Calculated properties

MACE-MPA-0 (machine-learned potential) run on trigonal Ag2In3 (space group P-3m1, trigonal) finished: GH = 5.54 GPa, Young's modulus E in the Hill approximation = 15.98 GPa, second-order elastic constant C11 = 55.82 GPa, second-order elastic constant C12 = 45.73 GPa, second-order elastic constant C13 = 38.54 GPa, second-order elastic constant C33 = 54.60 GPa
DFT (PBE) run on diamond cubic elemental silicon finished: GH = 62.31 GPa, Young's modulus E in the Hill approximation = 151.5 GPa, second-order elastic constant C11 = 152.8 GPa, second-order elastic constant C12 = 56.75 GPa, second-order elastic constant C44 = 74.14 GPa, isotropic Poisson ratio (VRH) = 0.216; vs experiment: shear modulus = 66.2 GPa, Young's modulus = 160 GPa (diamond), C11 = 165.8 GPa (single crystal, 300 K), C12 = 64 GPa (single crystal, 300 K), C44 = 79 GPa (diamond, single crystal, 298 K, p-type, 160 ohm cm, Debye-Sears effect), Poisson's ratio = 0.223
DFT (PBE) run on orthorhombic ordered Cd0.8Hg0.2Te (space group Imm2, orthorhombic) finished: GH = 13.17 GPa, Young's modulus E in the Hill approximation = 35.04 GPa
PET-OMAD-S+D3(BJ) (machine-learned potential) run on monoclinic ordered SnS1.25Se0.75 (space group Pm, monoclinic) finished: GH = 23.07 GPa, Young's modulus E in the Hill approximation = 58.40 GPa, isotropic Poisson ratio (VRH) = 0.266
MACE-MPA-0 (machine-learned potential) run on monoclinic Fe6Ni2As3P (space group Pm, monoclinic) finished: GH = 42.22 GPa, Young's modulus E in the Hill approximation = 114.6 GPa, maximum zone-centre phonon frequency ω_max of the modelled cell = 326.1 cm^-1, ΔH_mix relative to Fe3NiP2 (Pmn21) and Fe3NiAs2 (Pmn21) = -6.518 meV/atom, isotropic Poisson ratio (VRH) = 0.357, longitudinal wave speed cL in a polycrystal = 4.870 km/s
PET-OMat-S (machine-learned potential) run on FeCo2Ni (space group I-4m2) finished: GH = 79.45 GPa, Young's modulus E in the Hill approximation = 207.6 GPa, second-order elastic constant C11 = 229.4 GPa, second-order elastic constant C12 = 149.2 GPa, second-order elastic constant C13 = 153.8 GPa, second-order elastic constant C33 = 234.1 GPa
GFN1-xTB (tight binding) run on diamond-cubic germanium (space group Fd-3m, cubic) finished: GH = 32.27 GPa, Young's modulus E in the Hill approximation = 83.92 GPa, second-order elastic constant C11 = 104.1 GPa, second-order elastic constant C12 = 53.10 GPa, second-order elastic constant C44 = 37.79 GPa, isotropic Poisson ratio (VRH) = 0.300; vs experiment: shear modulus = 52 GPa (300 K, sqrt(C44(C11-C12)/2) from single-crystal constants), Young's modulus = 132 GPa, C11 = 124 GPa (diamond, 298 K, ultrasound), C12 = 49.23 GPa, C44 = 67.1 GPa (diamond structure), Poisson's ratio = 0.279
SevenNet-0 (machine-learned potential) run on tetragonal CaMgSe2 (space group P4/mmm, tetragonal) finished: GH = 29.68 GPa, Young's modulus E in the Hill approximation = 76.40 GPa, ΔH_mix relative to MgSe (Fm-3m) and CaSe (Fm-3m) = 48.61 meV/atom, isotropic Poisson ratio (VRH) = 0.287, longitudinal wave speed cL in a polycrystal = 5.062 km/s, polycrystalline shear wave velocity = 2.765 km/s
DFT (PBE) run on c-boron nitride finished: GH = 381.7 GPa, Young's modulus E in the Hill approximation = 854.2 GPa, second-order elastic constant C11 = 779.7 GPa, second-order elastic constant C12 = 170.5 GPa, second-order elastic constant C44 = 443.9 GPa, isotropic Poisson ratio (VRH) = 0.119; vs experiment: shear modulus = 409 GPa (cubic, isotropic average), Young's modulus = 850 GPa (cubic, polycrystal, bulk, 100 nm indent depth, nanoindentation), C11 = 820 GPa, C12 = 190 GPa (cubic (c-BN)), C44 = 480 GPa (cubic), Poisson's ratio = 0.12 (cubic, polycrystal, 298 K)
SevenNet-0 (machine-learned potential) run on monoclinic ordered Cd0.25Zn0.75O (space group Cm, monoclinic) finished: GH = 31.93 GPa, Young's modulus E in the Hill approximation = 88.08 GPa, isotropic Poisson ratio (VRH) = 0.379, longitudinal wave speed cL in a polycrystal = 5.349 km/s, polycrystalline shear wave velocity = 2.359 km/s, Debye characteristic temperature from elastic data = 333.1 K
PBEsol+U run on cubic CaTiO3 (space group Pm-3m) finished: GH = 109.5 GPa, Young's modulus E in the Hill approximation = 272.9 GPa, second-order elastic constant C11 = 356.0 GPa, second-order elastic constant C12 = 91.35 GPa, second-order elastic constant C44 = 96.42 GPa; vs experiment: CaTiO3 (perovskite, Pnma): shear modulus = 104 GPa
DFT (PBE) run on rhombohedral Ga7AsP3Sb3 (space group R3, rhombohedral) finished: GH = 38.54 GPa, Young's modulus E in the Hill approximation = 94.81 GPa, second-order elastic constant C11 = 115.5 GPa, second-order elastic constant C12 = 33.04 GPa, second-order elastic constant C13 = 26.46 GPa, second-order elastic constant C33 = 123.9 GPa